formula  symmetry  system  method  theoretical direct gap E_g,dir [eV]  measured
AlGaB4N6  Pm  -3% biaxial strain in the (001) plane, other dimensions held  HSE06@PBE  3.886  -
ordered Mg0.75Zn0.25O  Pmmm  -1% uniaxial strain along [100]  PW91  3.567  -
zinc-blende CuCl  F-43m  started as zinc blende  DFT-PBEsol  0.543  band gap 3.4 eV (0 K)
BaSrTi2O6  P4/mmm  -  AM05  1.973  BaSrTi2O6 (alloy, Pm-3m): smallest direct gap 3.96 eV (film, optical transmittance)
cubic BaTiO3  Pm-3m  -  HSE03  3.087  band gap 3.41 eV (thermal gap from high-temperature equilibrium conductivity (above 600 C), conductivity minimum vs PO2)
BiSbSe4  Cmcm  -  DFT-HSE06  1.067  -
SnSSe  -  sheet  HSEsol  1.792  -
NaAg3I4  P-43m  -0.75% biaxial strain in the (001) plane  HSE06@PBE  2.883  -
Sr2ZrSnO6  P4/mmm  -  AM05  3.858  -
ordered Zr0.25Ti0.75O2  Pmmm  -  DFT-PBE  1.877  -
HfSnSSe3  P3m1  -  HSE06@PBE  1.703  -
ordered In0.5Al0.5P  P-4m2  +2.4% uniaxial strain along [001]  HSE06@PBE  2.434  In0.5Al0.5P (alloy, F-43m): smallest direct gap 2.61 eV (film, 6e+17 carriers per cm³, p-type cladding layer in laser structure, photoreflectance)